Simulation summary

Task: estimate the r²SCAN result for a Sn4GeSeTe4(11-20) slab in R3m, No. 160 (film 4.3 angstroms in thickness).
Answer: ionisation energy 4.91 eV

Task: estimate the GGA-PBEsol result for CsTiBr3 in P6_3/mmc, No. 194.
Answer: D(E) averaged from about 0.4 eV below to about 0.4 eV above E_F 0.521 states/eV per atom, spin polarization ratio near the Fermi energy 73.77 % and largest local spin magnetic moment μ_spin 0.919 Bohr magnetons

Q: What does MACE-MPA-0 (machine-learned potential) give for substitutional S on the N site (S_N) (next to 3 Nb and 3 Ta) in TaNb2N3 in Cm, No. 8 (1-in-18 replacement)?
A: The substitution energy E_sub is 2.39 eV.

Task: estimate the GGA-PBE result for a (100)-oriented film of ZrO2 (zirconium(IV) oxide) (thickness of about 10 Å, with substitution of the outermost O by Se).
Answer: E_vac − E_CBM 4.97 eV

Task: estimate the WC result for MoP in P-6m2.
Answer: D(E) averaged from about 0.2 eV below to about 0.2 eV above E_F 0.390 states/eV per atom and mean Fermi velocity ⟨v_F⟩ 6.202 10⁵ m/s

Task: estimate the GGA-PBE result for a CdHgSeTe(11-20) slab in R3m, No. 160 (film 6.8 angstroms in thickness).
Answer: calculated minimum direct band gap 1.047 eV

Task: estimate the DFT-LDA result for MnFeTe2 in P-3m1, No. 164.
Answer: magnetic moment per atom 1.14 μB per atom

Task: estimate the revPBE result for a Mg4Zn3O7(100) slab in C2/m, No. 12 (film 9.5 angstroms in thickness).
Answer: ionisation energy 4.06 eV

Q: What does HSE03 give for a Pb4SnS2Te3(11-20) slab in R-3m, No. 166 (film 4.4 angstroms in thickness)?
A: The E_vac − E_CBM is 3.37 eV.

Task: estimate the GGA-PBEsol result for a neutral Ba interstitial (Ba_i) in BaPd2As2 in P2/m, No. 10 (relative to the pure elements, supercell of 30 atoms) (remark: doubtful).
Answer: formation energy E_f 1.43 eV

Q: What does GGA-PBE give for Mo2WC3 in R32, No. 155?
A: The density ρ is 10.94 g/cc, the average nearest-neighbor distance ⟨d_NN⟩ is 2.197 angstrom, the a-axis length is 5.050 angstrom, the lattice constant c is 8.493 angstrom, the average bond length from W to its 6 closest atoms is 2.196 angstrom and the average bond length from Mo to its 6 closest atoms is 2.201 angstrom.

Experiment gives SiC (F-43m) a volume of 10.35 Å³/atom (diffraction).
Q: What does GGA-PBEsol give for zinc-blende carborundum?
A: The V/N is 10.4 Å³ per atom.

Q: What does GGA-PBE give for a BaYbPBr(11-20) slab in R3m, No. 160 (film 4.4 angstroms in thickness)?
A: The γ_surf is 0.48 J/m2.

Task: estimate the GGA-PBE result for a CaFCl(11-20) slab in P6_3/mmc, No. 194 (film 7.8 angstroms in thickness).
Answer: average nearest-neighbor distance ⟨d_NN⟩ 2.432 angstrom, distance between the top and bottom atomic planes of the slab 6.358 angstrom and closest atom–atom distance 2.139 angstrom

In the lab, bulk HfO2 (monoclinic, P21/c) shows a band gap of 5.7 eV.
Task: estimate the HSE06@PBE result for a monoclinic hafnium(IV) oxide(010) slab in P2_1/c, No. 14 (film 7.7 angstroms in thickness).
Answer: calculated electronic band gap 3.35 eV

Task: estimate the optB88-vdW result for Nb3C2 in P4/mbm, No. 127.
Answer: D(E) averaged from about 0.4 eV below to about 0.4 eV above E_F 0.458 states/eV per atom

Task: estimate the SCAN result for a neutral Ti vacancy in Ti2CS in P63/mmc (32-atom cell).
Answer: D(E) averaged from about 0.4 eV below to about 0.4 eV above E_F 0.323 states/eV per atom

Q: What does GGA-PBE give for substitutional Hg on the Ga site (Hg_Ga) in GaAlN2 in Pmc2_1, No. 26 (1-in-8 replacement) (remark: doubtful: it includes the strain energy of another functional's geometry)?
A: The substitution energy E_sub is 5.08 eV.

Q: What does GGA-PBEsol give for a B2Te5(100) slab in I4/m, No. 87 (film 16.0 angstroms in thickness)?
A: The ionisation energy is 5.02 eV.

Q: What does PW91 give for the (001) surface of RhSn in P213 (10.2 Å film)?
A: The D(E) averaged from about 0.2 eV below to about 0.2 eV above E_F is 0.518 states/eV per atom.

Task: estimate the r²SCAN result for a SiSn(010) slab in Cm, No. 8 (4.2 Å thick hydrogen-passivated film).
Answer: ionisation energy 5.09 eV

Q: What does SevenNet-0 (machine-learned potential) give for Rb2CdHgF6 in Fm-3m, No. 225?
A: The Voigt–Reuss–Hill shear modulus is 16.39 GPa, the Young's modulus E in the Hill approximation is 44.38 GPa, the maximum zone-centre vibrational frequency of the computational cell is 446.3 cm⁻¹, the ν (Hill average) is 0.354, the polycrystalline longitudinal elastic wave velocity v_l is 3.731 km/s and the shear sound speed (polycrystalline) is 1.775 km/s.

Q: What does r²SCAN give for RhNiAs in P4/nmm?
A: The D(E) averaged from about 0.4 eV below to about 0.4 eV above E_F is 0.221 states/eV per atom.

Task: estimate the r²SCAN+D3(BJ) result for Sn2S3Se in P2_1/m, No. 11.
Answer: a-axis length 8.778 angstrom, b-axis lattice constant 3.702 angstrom, lattice constant c 8.847 angstrom, density ρ 4.773 g/cc, average nearest-neighbor distance ⟨d_NN⟩ 2.580 angstrom and lattice parameter β (conventional cell) 93.20 deg